r2SCAN predicts that Ba₆CaAu (I4/mmm) has a D_calc of 4.234 g/cm3, an avg. NN distance rNN of 3.852 angstrom, a cell parameter a of 6.089 angstrom, a c of 22.45 angstrom and an average of the 8 shortest interatomic distances from the Ca site of 3.695 angstrom.
SevenNet-0 (machine-learned potential) gives ZnIn₄P₄S (R3m) a minimum optical phonon frequency ω_min at the Γ point (imaginary modes negative) of 38.95 cm-1.
PET-OMat-S (machine-learned potential) predicts that Mn₂Ni₃Ge (P6₃/mmc) has a volume per atom of 12.6 A^3/atom.
MACE-MPA-0 (machine-learned potential) gives NiIn₅ (I4/mcm) a ΘD (elastic) of 166.5 K.
r2SCAN gives NiCuAg (Imma) (at 4.5 GPa) a cell parameter a of 4.787 angstrom, a unit-cell edge length b of 4.714 angstrom, a c of 6.758 angstrom, a D_calc of 10.02 g/cm3, an avg. NN distance rNN of 2.504 angstrom and an average of the 16 shortest interatomic distances from the Ag site of 2.822 angstrom.
SevenNet-l3i5 (machine-learned potential) gives BaLaTi₂O₅ (P4/mmm) a bulk modulus B of 131 GPa.
r2SCAN gives Cd₂PbSe₂Te (P3m1) a me* of 0.19 mₑ.
GFN1-xTB (tight binding) predicts that MgPt₈ (I4/mmm) has a volume per atom of 16.0 A^3/atom.
PET-OMat-S (machine-learned potential) gives LaZn₂In (Cmcm) a bulk modulus B of 59 GPa.
r2SCAN predicts that Sr2YFeO6 (Fm-3m) has a Poisson's ratio νH in the Hill approximation of 0.301, a polycrystalline longitudinal elastic wave velocity vl of 6.858 km s⁻¹, a polycrystalline shear wave velocity of 3.660 km s⁻¹ and a ΘD (elastic) of 517.6 K.
HSE06 predicts that CuGa₃ (P4₂/mnm) has a theoretical bandgap of 0.00 eV.
HSE06 gives SrCa₄MgS₆ (C2/m) a theoretical Eg (direct) of 4.172 eV and a median optical transition energy E_med of 7.739 eV.
PBEsol+D3 predicts that InGaO₃ II (+1.5% shear strain between [1-100] and [0001]) has a theoretical Eg (direct) of 1.711 eV. In the lab, unstrained InGaO3 (β-Ga2O3 type, C2/m) shows a band gap of 3.3 eV (approximate).
HSE06 gives α-cristobalite GeO₂ (P4₁2₁2) (+1.6% biaxial strain in the (100) plane) a me* of 0.46 mₑ.
r2SCAN-L predicts that MgHgZn₂Te₄ (C2) (remark: doubtful: it includes the strain energy of another functional's geometry) has a total energy with respect to the I-42m-ordered phase of -6.559 meV/atom.
PBEsol+DMFT predicts that VS (P6₃mc) has a highest long-lived on-site d-electron moment in the paramagnetic (PM) phase of 2.628 μB and a largest instantaneous d-shell magnetic moment of 2.916 μB.
r2SCAN gives Ta₂Nb₂SiC₂ (R3m) (+1.2% biaxial strain in the (0001) plane) a cell parameter a of 3.153 angstrom, a c of 34.56 angstrom, a D_calc of 10.04 g/cm3, an avg. NN distance rNN of 2.268 angstrom, a shortest C–X distance (X in the first shell) of 2.176 angstrom and a largest C–ligand distance in the first coordination shell of 2.208 angstrom.
r2SCAN+rVV10 gives FeB (P-6m2) a density of states within about 0.2 eV of the Fermi energy of 0.401 states/eV per atom and a Fermi velocity averaged over the Fermi surface of 3.957 10⁵ m/s.
HSE06 predicts that Co4PdFe (Cm) (remark: doubtful: it includes the strain energy of another functional's geometry) has a heat of formation of -0.10 eV per atom.
r2SCAN+rVV10 predicts that HfWVTe₆ (P3m1) has a heat of formation of -0.39 eV per atom.
PBEsol+SOC gives TaCo2Al (Fm-3m) (+0.5% biaxial strain in the (001) plane) (remark: doubtful: the smearing may have much effect on the result) a magnetic moment per atom of 0.48 μB per atom. In experiments on unstrained TaCo2Al (Fm-3m), the saturation moment per atom is 0.375 μB.
PBEsol gives AgInS₂ (R-3m) a volume per atom of 19.2 A^3/atom. When it is measured, the volume is 19.76 Å³/atom (diffraction).
PBEsol+DMFT predicts that Mn3Pd4In (I4/mmm) (at 2 GPa) (remark: not the ground state) has a highest long-lived on-site d-electron moment in the paramagnetic (PM) phase of 3.931 μB and a largest instantaneous d-shell magnetic moment of 4.018 μB.
PBEsol predicts that Ti₂Ru₇ (Fmmm) (+0.5% uniaxial strain along [001]) has a density of states within about 0.2 eV of the Fermi energy of 1.260 states/eV per atom, a ΔE vs. the undeformed cell of 0.270 meV/atom and an applied uniaxial stress (σ > 0 for tension) of 1.131 GPa.
HSE06 predicts that CdMnSi (P4/nmm) (remark: not the ground state; without LO-TO splitting) has a top zone-centre optical mode of 289 cm-1.
HSE06+D3(BJ) gives β-tetrathiafulvalene (C₆H₄S₄) (at 1.5 GPa) (remark: without LO-TO splitting) a top zone-centre optical mode of 3265 cm-1.
r2SCAN gives Sc₂TiIn (P4/mmm) a bulk modulus B of 78 GPa.
EV93 gives BaMoH₆ (R-3m) a magnetic moment per atom of 0.30 μB per atom.
PET-OMAD-S+D3(BJ) (machine-learned potential) gives Sb₄S₂Se₃Te (Pm) a minimum optical phonon frequency ω_min at the Γ point (imaginary modes negative) of 34.71 cm-1.
r2SCAN+rVV10 predicts that LiYbCu₂P₂ (P-3m1) has a volume per atom of 14.6 A^3/atom.
optB86b-vdW predicts that TaRh (Pmma) (remark: doubtful: it includes the strain energy of another functional's geometry) has a heat of formation of -0.47 eV per atom.
DD-RSH-CAM predicts that CBr₂Se₄ (Pna2₁) has a theoretical Eg (direct) of 2.688 eV.